First-principles data

[HSE06] Sn3Ge3N8 (R-3m): calculated direct gap Eg,dir = 1.395 eV
[MS2] B2 RbI (remark: doubtful: the smearing may have much effect on the result): Voigt–Reuss–Hill shear modulus = 6.10 GPa, Young's modulus (Voigt–Reuss–Hill average) = 15.84 GPa, c11 = 23.24 GPa, c12 = 7.99 GPa, VRH Poisson's ratio = 0.298, polycrystalline longitudinal elastic wave velocity vl = 2.288 km s⁻¹; vs experiment: RbI (Fm-3m): shear modulus = 5 GPa, Young's modulus = 13 GPa (polycrystal, 298 K); RbI (NaCl structure, Fm-3m): longitudinal speed of sound = 2.231 km/s (polycrystal, derived from elastic constants and density, VRH average); RbI (rock salt, Fm-3m): Poisson's ratio = 0.303 (298 K, Hill average of measured single-crystal constants, ultrasonic pulse)
[PBEsol] hexagonal InGaO3 (P63/mmc), -1.5% uniaxial strain along [0001]: lowest zone-center optical phonon frequency (negative if imaginary) = 83.38 1/cm, average ε∞ = 4.523, static refractive index n(0) averaged over directions = 2.127
[PBE] ScAlIn2O6 (R3), -3% uniaxial strain along [0001]: E_strain = 6.356 meV/atom, applied uniaxial stress (σ > 0 for tension) = -5.790 GPa
[PBE] wurtzite InSb (P63mc) (remark: doubtful): c44 = 15.75 GPa, VRH Poisson's ratio = 0.291, Vickers hardness HV from an empirical formula = 2.779 GPa, polycrystalline longitudinal elastic wave velocity vl = 3.385 km s⁻¹, isotropic aggregate VS = 1.839 km s⁻¹, ΘD (elastic) = 184.8 K; vs experiment: InSb (F-43m): Knoop hardness = 2.2 GPa, longitudinal speed of sound = 3.59 km/s (293 K), transverse speed of sound = 1.91 km/s (293 K); InSb (sphalerite, F-43m): Poisson's ratio = 0.27; InSb (zincblende, F-43m): Debye temperature = 200 K (from elastic constants)
[PET-OMAD-S (machine-learned potential)] chalcopyrite SnMgAs2: volume per atom = 27.6 Å³ per atom
[MS2] Hf2TiC3 (P-3m1): ΔEf = -0.94 eV atom⁻¹
[SevenNet-l3i5 (machine-learned potential)] ordered Mg0.75Zn0.25O (P4/mmm): ΘD (elastic) = 704.7 K
[r2SCAN] CaSi2 (P6/mmm), on the lattice of BaSi2: calculated Eg = 0.00 eV; vs experiment: unstrained CaSi2 (6-layer polytype, R-3m): band gap = 0 eV (metallic, no gap)
[PET-OMat-S (machine-learned potential)] ordered Hf0.5Zr1.5NbN3 (P3m1): volume per atom = 11.7 Å³ per atom
[PBE] Ti3NbO8 (P2/m), strained +1.5% in shear between [010] and [001] (remark: doubtful): electronic DOS in a window of about ±0.4 eV centered on the Fermi energy = 0.343 states/eV per atom
[PET-OMat-S (machine-learned potential)] VNbTi2O8 (Immm), (010) in-plane biaxial strain of -2.4%, no out-of-plane cell relaxation: E_strain = 23.71 meV/atom, direction-averaged in-plane stress σip (positive for tension) = -15.21 GPa
[rSCAN] ScInO3 (C2/m), same cell size and shape as InGaO3: harmonic average of the effective mass of holes over crystal directions = 2.224 m0
[PBEsol] Li4AsH (I41/a): harmonic average of the effective mass of holes over crystal directions = 0.982 m0, Voigt–Reuss–Hill shear modulus = 10.94 GPa, Young's modulus (Voigt–Reuss–Hill average) = 29.12 GPa, c11 = 37.94 GPa, c12 = 22.76 GPa
[PET-OMAD-S (machine-learned potential)] ordered In0.5Al0.5As0.5Sb0.5 (R3m), -0.5% [0001] uniaxial strain (remark: without LO-TO splitting): highest optical phonon frequency at Γ = 342 1/cm
[PBEsol] ScTlF4 (P4/mmm): ΔEf = -3.19 eV atom⁻¹
[MACE-MPA-0+D3(BJ) (machine-learned potential)] ordered GaTe0.25Se0.375S0.375 (P3m1): volume per atom = 25.0 Å³ per atom
[PBEsol] NiCuAl (Pmmm): calculated Eg = 0.00 eV
[PBEsol] ordered Ba0.5Ca0.5ZrO3 (Amm2): lowest zone-center optical phonon frequency (negative if imaginary) = -96.01 1/cm, average ε∞ = 4.681, static refractive index n(0) averaged over directions = 2.164
[LDA] GeP, sheet, -0.5% biaxial strain in its plane: CBM depth below vacuum = 4.25 eV
[Stillinger-Weber (force field)] ordered Hg0.2Zn0.8S (R3m), -0.5% [1-100] uniaxial strain: volume per atom = 20.8 Å³ per atom
[PBE] FeSi-type RuSi (P213), -0.75% [001] uniaxial strain: ρ_calc = 8.073 g/cc, average distance from each atom to its closest neighbor = 2.399 Å, minimum first-shell distance around Ru = 2.399 Å, maximum distance from Ru to its first-shell neighbors = 2.904 Å, average transverse strain = 0.282 %; vs experiment: unstrained RuSi (FeSi type, P213): density = 8.25 g/cm³
[r2SCAN] SiO2 (P3121), under biaxial strain of +2.4% in the (0001) plane: total (electronic + ionic) dielectric constant = 4.4; vs experiment: unstrained SiO2 (quartz, P3121): static permittivity = 4.6 (at 1 kHz)
[PBE] Al5GaAs6 (Pmm2): conduction-band effective mass = 0.11 m0
[PET-OMat-S (machine-learned potential)] CaMnFeP2 (I-4m2): c44 = 84.93 GPa, VRH Poisson's ratio = 0.142, polycrystalline longitudinal elastic wave velocity vl = 6.245 km s⁻¹, isotropic aggregate VS = 4.034 km s⁻¹, ΘD (elastic) = 537.9 K
[PET-OMat-S (machine-learned potential)] ordered CdSe0.5Te0.5 (R-3m): volume per atom = 26.3 Å³ per atom
[r2SCAN] Pt6GeSi2 (P-6), (0001) in-plane biaxial strain of +3%, no out-of-plane cell relaxation: average distance from each atom to its closest neighbor = 2.452 Å, minimum first-shell distance around Si = 2.419 Å, maximum distance from Si to its first-shell neighbors = 2.740 Å
[HSE06] Sb2Te3 (R-3m) (remark: doubtful: the step to a band edge, which was taken from another method's bands, may not hold here): calculated Eg = 0.00 eV; vs experiment: band gap = 0.3 eV (tetradymite, 298 K)
[PBEsol] ordered Ge0.75Si0.25 (P3m1): a-axis lattice constant = 3.965 Å, unit cell dimension c = 13.01 Å, ρ_calc = 4.612 g/cc, average distance from each atom to its closest neighbor = 2.423 Å
[GFN1-xTB (tight binding)] PbSe, 2D form, uniaxial ΔL/L0 = -0.5% along the in-plane direction orthogonal to a shortest lattice vector (remark: without LO-TO splitting): highest optical phonon frequency at Γ = 199 1/cm
[rev-vdW-DF2] ScBN2 (P-6m2): volume per atom = 14.1 Å³ per atom
[r2SCAN] ZnS (P63mc), under biaxial strain of -0.8% in the (0001) plane: volume per atom = 19.3 Å³ per atom; vs experiment: unstrained ZnS (16-layer polytype, P63mc): volume = 19.78 Å³/atom (diffraction)